SnSe₂, 2D form by GGA-PBE (remark: without LO-TO splitting) => top zone-centre optical mode 253 cm^-1
Pd2InAl3 (Fmm2), +2% biaxial strain in the (100) plane by WC => average DOS within approximately ±0.2 eV of the Fermi level 0.404 states/eV per atom
InGaNSb (P3m1), (0001) in-plane biaxial strain of +3% by GGA-PBEsol => cell parameter a 3.991 angstrom, lattice parameter c 6.469 angstrom, density 5.959 g/cm³, average nearest-neighbor distance 2.204 angstrom, shortest Ga–X distance (X in the first shell) 1.935 angstrom, maximum distance from Ga to its first-shell neighbors 1.935 angstrom
ordered Ge₀.₅Si₀.₅O₂ (P321), under an applied pressure of 6 GPa by r²SCAN => calculated band gap Eg 4.85 eV
Ti₂SiPb (P6̄m2) by GGA-PBEsol => cell parameter a 3.471 angstrom, lattice parameter c 7.365 angstrom, density 7.152 g/cm³, average nearest-neighbor distance 2.617 angstrom, shortest Ti–X distance (X in the first shell) 2.500 angstrom, maximum distance from Ti to its first-shell neighbors 2.500 angstrom
B2 ScCu (Pm-3m) by GGA-PBEsol => density 5.436 g/cm³, average nearest-neighbor distance 2.782 angstrom, cell parameter a 3.212 angstrom, Cu-site bond length averaged over the 8 nearest neighbours 2.782 angstrom; vs measured: a = 3.257 Å (experimental lattice constant quoted from earlier work)
PbSnSe₂ (R3̄m), ε_[112̄0] = +2.4%, uniaxial by r²SCAN => atomic volume 28.6 Å³ per atom
ZrPtS₄ (P2/m), (100) in-plane biaxial strain of +1.6% by PBE+D3(BJ)-ATM => atomic volume 20.3 Å³ per atom